compound  symmetry  system  theory  remark  result  experiment
Sc2SbS  R-3m  -  LAK  doubtful: it includes the strain energy of another functional's geometry  ΔH_f -1.40 eV/atom  -
Cu3Ag4Co  P3m1  +0.75% biaxial strain in the (10-10) plane  r2SCAN  -  calculated electronic band gap 0.00 eV  -
CSi3  P-4m2  -  r2SCAN  -  density ρ 2.726 g/cm^3; average nearest-neighbor distance 2.090 Å; a-axis lattice constant 3.450 Å; c 9.852 Å; mean distance between the carbon site and the 4 closest atoms 1.993 Å  -
ordered Ca0.5Sr0.5Sc2O4  P-31m  -  r2SCAN  -  ΔH_f -3.35 eV/atom  -
V2SSe3  Pmn21  on the lattice of Sn2SSe3  HSE06  -  maximum spin magnetic moment on a single atom 1.824 μB  -
RhMoTi2  Pm-3m  -  r2SCAN  -  density ρ 8.073 g/cm^3; average nearest-neighbor distance 2.698 Å; a-axis lattice constant 6.235 Å  -
Al5ZrC4  P3m1  -  PET-OMAD-S (machine-learned potential)  -  lowest zone-center optical phonon frequency (negative if imaginary) -47.21 cm^-1  -
B5P2AsSb2  R3m  R3m order with 0% unlike pairs  PET-OMAD-S (machine-learned potential)  -  total energy with respect to the R3m configuration with 25% unlike-atom pairs 2.935 meV per atom  -
Ta2Hf3Se9Te  P3m1  -  HSE06  -  calculated electronic band gap 0.00 eV  -
Al3CuLiNiY3  P-62c  +2.4% biaxial strain in the (0001) plane, other dimensions held  PBEsol  -  DOS within ~0.4 eV of E_F 0.811 states/eV per atom; total energy per atom referenced to zero strain 10.31 meV per atom; ⟨σ_∥⟩ (tension positive) 3.532 GPa  -
ZrLi2Rb2Te4  C222  -  PBEsol  -  ΔH_f -0.99 eV/atom  -
Sc4C3  I-43d  -2.4% biaxial strain in the (110) plane  HSE06  -  calculated minimum direct band gap 0.892 eV; total energy per atom referenced to zero strain 12.73 meV per atom; ⟨σ_∥⟩ (tension positive) -6.521 GPa  -
Ti4Sn3SrO12  Amm2  -1.5% uniaxial strain along [010]  PET-OMat-S (machine-learned potential)  -  volume 14.1 Å³/atom  -
ordered CdBe2Se1.5Te1.5  P3m1  +2.4% biaxial strain in the (0001) plane, other dimensions held  PBEsol  -  calculated minimum direct band gap 0.602 eV  -
In13C2  R-3m  -  BEEF-vdW  -  volume 30.8 Å³/atom  -
Bi2Ru  Pnnm  -  r2SCAN  -  density ρ 11.94 g/cm^3; average nearest-neighbor distance 2.730 Å; a-axis lattice constant 6.218 Å; unit-cell parameter b 6.960 Å; c 3.336 Å; d_min(Ru–any atom) 2.730 Å  -
TiRu2MoN4  P-3m1  on the lattice of CrRu2MoN4  PBEsol  -  calculated electronic band gap 0.00 eV  -
monoclinic copper germanium sulfide  Cc  -3% biaxial strain in the (100) plane  HSE06  -  calculated electronic band gap 1.62 eV  unstrained Cu2GeS3 (Cc): band gap = 1.65 eV (powder, 295 K, quantum-efficiency edge)
Mg2ZnS2Se  C2  -  PBEsol  -  volume 18.5 Å³/atom  -
Pb7SnSe4Te4  Pm  -2.4% biaxial strain in the (010) plane, other dimensions held  HSE06  -  calculated minimum direct band gap 0.519 eV  -
Magnéli phase V8O15  -  -  r2SCAN+D3(BJ)  -  DOS within ~0.4 eV of E_F 0.401 states/eV per atom; spin polarization P close to the Fermi level 99.81 %; maximum spin magnetic moment on a single atom 1.202 μB  -
WSe2  P-6m2  at 0.5 GPa  r2SCAN+rVV10  -  a-axis lattice constant 3.299 Å; c 20.17 Å; density ρ 8.959 g/cm^3; average nearest-neighbor distance 2.532 Å; shortest W nearest-neighbour distance 2.532 Å; maximum first-shell bond length around tungsten 2.532 Å  WSe2 (P63/mmc) at ambient pressure: density = 9.32 g/cm³
Al3CuCo2  P4/mmm  +1.5% biaxial strain in the (100) plane  AM05  -  volume 12.0 Å³/atom  -
Rh3V2  Immm  -  LDA  -  DOS within ~0.2 eV of E_F 1.089 states/eV per atom  -